First-principles data

Within HSE06@PBE, lithium hexafluoroarsenate (space group R-3, No. 148) (+3% equibiaxial strain in (10-10)) is found to have a calculated E<sub>gap</sub> of 7.33 eV. An atomically thin sheet of ordered Sn<sub>0.5</sub>Ge<sub>0.5</sub>HfO<sub>3</sub> (biaxial in-plane strain ε = +1%) was studied in DFT (r2SCAN), where its calculated E<sub>gap</sub> equals 3.56 eV. Within GFN1-xTB (tight binding), zinc-blende Si<sub>0.5</sub>Ge<sub>0.5</sub> ((110) plane strained biaxially by +3.6%, remaining dimensions unchanged) is found to have a calculated E<sub>gap</sub> of 0.36 eV. Experimentally, Si0.5Ge0.5 (alloy, amorphous) has an optical gap of 1.45 eV (film, hydrogenated a-Si,Ge:H, about 50 at.% Ge, glow discharge, Tauc plot). Within mBJ, Ca<sub>2</sub>AlTaO<sub>6</sub> (space group P4/mmm, No. 123) is found to have a calculated E<sub>gap</sub> of 3.02 eV. CrB-type YSi (space group Cmcm) (-2.4% biaxial strain in the (100) plane) was studied in DFT (LDA), where its calculated E<sub>gap</sub> equals 0.00 eV. As measured, unstrained YSi (Cmcm) has a band gap of 0 eV (metallic, no gap). Within GW (G0W0@PBEsol), ordered In<sub>0.5</sub>Al<sub>0.5</sub>P (space group P3m1, No. 156) (keeping the InAlAs<sub>2</sub> lattice) is found to have a calculated E<sub>gap</sub> of 1.55 eV. Experiment gives In0.5Al0.5P (zincblende random alloy, F-43m) a smallest direct gap of 2.6 eV (film, low-temperature optical absorption). ZnGeCSe (space group I2<sub>1</sub>2<sub>1</sub>2<sub>1</sub>, No. 24) (at p = 5 GPa) was studied in DFT-PBEsol, where its calculated E<sub>gap</sub> equals 0.00 eV. Within DFT (LDA), ordered W<sub>0.5</sub>Mo<sub>0.5</sub>S<sub>1.5</sub>Se<sub>0.5</sub> (space group P3m1, No. 156) is found to have a calculated E<sub>gap</sub> of 0.68 eV. Within GW (G0W0@PBE), tetragonal lead titanate is found to have a calculated E<sub>gap</sub> of 3.24 eV. Within DFT (LDA), rhenium sulfide selenide (space group P-6m2, No. 187) is found to have a calculated E<sub>gap</sub> of 0.00 eV. As measured, ReSeS (alloy, P-1) has an optical gap of 1.39 eV (exciton peak in optical absorption). Within DFT-PBEsol, SrIn<sub>2</sub>P<sub>2</sub> (space group P6<sub>3</sub>/mmc, No. 194) (uniaxial strain ∥ [0001]: +3%, transverse dimensions constant) is found to have a calculated E<sub>gap</sub> of 0.32 eV. ZrCo6Ge3Si3 (space group P-6m2) (+2.4% biaxial strain in the (0001) plane, other dimensions held) was studied in DFT (r2SCAN), where its calculated E<sub>gap</sub> equals 0.00 eV. ordered HfGe<sub>0.5</sub>Si<sub>0.5</sub>O<sub>4</sub> (space group Pm, No. 6) (strained +3% in shear between [001] and [010]) was studied in HSE06@PBE, where its calculated E<sub>gap</sub> equals 4.46 eV. NaCl-type cadmium sulfide (relaxed from the rocksalt structure) was studied in PBE+D3(BJ), where its calculated E<sub>gap</sub> equals 0.24 eV. Experiment gives CdS (hexagonal, P63mc) a band gap of 2.42 eV. Within DFT (r2SCAN), cubic boron arsenide is found to have a calculated E<sub>gap</sub> of 1.38 eV. In experiments on BAs (F-43m), the band gap is 1.82 eV (cubic (zinc blende), single crystal, 300 K, UV-visible absorption). Within DFT-PBEsol, Ti3VO8 (space group Cm) (+2% biaxial strain in the (001) plane, other dimensions held) is found to have a calculated E<sub>gap</sub> of 0.00 eV. ordered Cd<sub>0.25</sub>Zn<sub>0.75</sub>S (space group P3m1, No. 156) (strained +4.5% in shear between [0001] and [11-20]) was studied in HSE06@PBE, where its calculated E<sub>gap</sub> equals 2.48 eV. Experiment gives Cd0.25Zn0.75S (alloy, P63mc) a band gap of 3.2 eV (film, optical absorption). Within DFT (LDA), ordered MoS<sub>0.5</sub>Se<sub>0.5</sub>Te (space group P3m1, No. 156) is found to have a calculated E<sub>gap</sub> of 0.26 eV. Within PW91, Cd<sub>2</sub>ZnTe<sub>3</sub> (space group I-4m2, No. 119) (-3% equibiaxial strain in (001)) is found to have a calculated E<sub>gap</sub> of 0.65 eV. Cd5S2Se2Te (space group I-4m2) (+1.5% biaxial strain in the (100) plane, other dimensions held) was studied in r2SCANh, where its calculated E<sub>gap</sub> equals 1.35 eV. Within HSE06@PBE, AlB3N4 (space group Pmm2) is found to have a calculated E<sub>gap</sub> of 3.93 eV. Within HSE06@PBE, α-sodium disulfide (+2% equibiaxial strain in (0001)) is found to have a calculated E<sub>gap</sub> of 1.94 eV. Cs<sub>2</sub>AgScCl<sub>6</sub> (space group Fm-3m, No. 225) was studied in PBE0, where its calculated E<sub>gap</sub> equals 5.65 eV. Within DFT-PBEsol, Nb<sub>2</sub>Ru<sub>4</sub>CuAl<sub>3</sub> (space group Amm2, No. 38) ((010) plane strained biaxially by +1.6%, remaining dimensions unchanged) is found to have a calculated E<sub>gap</sub> of 0.00 eV.